As measured, Ba2BiSbO6 (R-3) has a volume of 15.66 Å³/atom (diffraction). rhombohedral double perovskite Ba<sub>2</sub>BiSbO<sub>6</sub> was studied in DFT-LDA, where its volume equals 15.1 Å³ per atom.

In2GaAs2Sb (space group P3m1) (+0.8% uniaxial strain along [0001]) was studied in PET-MAD-S 1.6 (machine-learned potential), where its volume equals 28.8 Å³ per atom.

Measurements on Nb3Pt (Pm-3n) find a volume of 17.16 Å³/atom (diffraction). Within r2SCAN+rVV10, A15 Nb<sub>3</sub>Pt is found to have a volume of 17.4 Å³ per atom.

Within DFT (r2SCAN), CaHP (space group Pnma) is found to have a volume of 17.8 Å³ per atom.

CsBe<sub>4</sub>P<sub>3</sub> (space group P4/mmm) (at 8 GPa) was studied in PET-OMat-S (machine-learned potential), where its volume equals 15.2 Å³ per atom.

When LiBeN (P21/c) is measured, the volume is 8.58 Å³/atom (diffraction). LiBeN (space group P2<sub>1</sub>/c) was studied in DFT (r2SCAN), where its volume equals 8.4 Å³ per atom.

Within DFT (PBEsol), wolframite-type scandium orthotantalate (space group P2/c) (+0.75% biaxial strain in the (010) plane) is found to have a volume of 11.6 Å³ per atom.

Within r2SCAN+SOC, ZrMo<sub>2</sub>AlN<sub>4</sub> (space group P3m1) is found to have a volume of 12.4 Å³ per atom.

BaRh<sub>2</sub>Cu (space group R-3m) was studied in DFT (PBEsol), where its volume equals 22.1 Å³ per atom.

GePbC<sub>3</sub> (space group R-3m) was studied in optB88-vdW, where its volume equals 14.1 Å³ per atom.

Within WC, InAl<sub>3</sub>N<sub>4</sub> (space group P3m1) (+0.8% biaxial strain in the (0001) plane) is found to have a volume of 11.9 Å³ per atom.

FrGaO<sub>2</sub> (space group I-42d) (-1.2% biaxial strain in the (001) plane) was studied in PET-MAD-S 1.6 (machine-learned potential), where its volume equals 18.7 Å³ per atom.

Within r2SCAN+SOC, HfVWSi<sub>6</sub> (space group Fmm2) is found to have a volume of 14.0 Å³ per atom.

K2Na2OSe (space group P4mm) (-0.8% biaxial strain in the (100) plane) was studied in DFT (PBEsol), where its volume equals 22.0 Å³ per atom.

Within r2SCAN+rVV10, SrLaAuSTe<sub>2</sub> (space group Cmcm) (+0.8% biaxial strain in the (001) plane) is found to have a volume of 29.2 Å³ per atom.

Within HSE12s, ZrIrRhIn (space group I-4m2) is found to have a volume of 16.7 Å³ per atom.

GaBAsSb (space group P3m1) was studied in r2SCAN+D4, where its volume equals 20.5 Å³ per atom.

Within SevenNet-0 (machine-learned potential), LaRuP (space group P6<sub>3</sub>/mmc) is found to have a volume of 20.6 Å³ per atom.

HfSi5C6 (space group R3) was studied in DFT (r2SCAN), where its volume equals 11.1 Å³ per atom.

Pd4Ni (space group C2/m) was studied in hybrid DFT (HSE06), where its volume equals 14.5 Å³ per atom.

PbSnSe<sub>2</sub> (space group Cm) was studied in BEEF-vdW, where its volume equals 31.5 Å³ per atom.

In the lab, Ta3N5 (Cmcm) shows a volume of 12.82 Å³/atom (diffraction). Within PBE0+SOC, Ta3N5 (space group Cmcm) is found to have a volume of 12.7 Å³ per atom.

When Mn3PtN (Pm-3m) is measured, the volume is 12.53 Å³/atom (diffraction). Within DFT (r2SCAN), antiperovskite Mn<sub>3</sub>PtN (space group Pm-3m) (remark: not the ground state) is found to have a volume of 12.6 Å³ per atom.

PtSSe (space group P3m1) was studied in r2SCAN+D3(BJ), where its volume equals 19.7 Å³ per atom.

Within hybrid DFT (HSE06), Ir<sub>2</sub>CuGa (space group Fm-3m) is found to have a volume of 13.3 Å³ per atom.

La<sub>2</sub>Pd<sub>2</sub>GeAs (space group P-6m2) (at 2 GPa) was studied in hybrid DFT (HSE06), where its volume equals 22.3 Å³ per atom.

As measured, unstrained GeS2 (I-42d) has a volume of 22.88 Å³/atom (diffraction). Within MACE-MPA-0 (machine-learned potential), germanium disulphide (space group I-42d) (-1.2% uniaxial strain along [110]) is found to have a volume of 25.2 Å³ per atom.

In<sub>2</sub>Ga<sub>2</sub>PAs<sub>3</sub> (space group P3m1) was studied in PET-OMAD-S (machine-learned potential), where its volume equals 24.8 Å³ per atom.

In the lab, Zr2Se (Pnnm) shows a volume of 19.91 Å³/atom (diffraction). Zr<sub>2</sub>Se (space group P6<sub>3</sub>/mmc) was studied in hybrid DFT (HSE06), where its volume equals 21.6 Å³ per atom.

Within DFT (r2SCAN), CaPdAl<sub>6</sub> (space group P4/mmm) (-1.6% biaxial strain in the (001) plane) is found to have a volume of 19.0 Å³ per atom.

Within DFT (r2SCAN), NbRhPtAg (space group I-4m2) is found to have a volume of 15.6 Å³ per atom.

InGaPAs (space group Pmc2<sub>1</sub>) was studied in DFT (PBEsol), where its volume equals 23.9 Å³ per atom.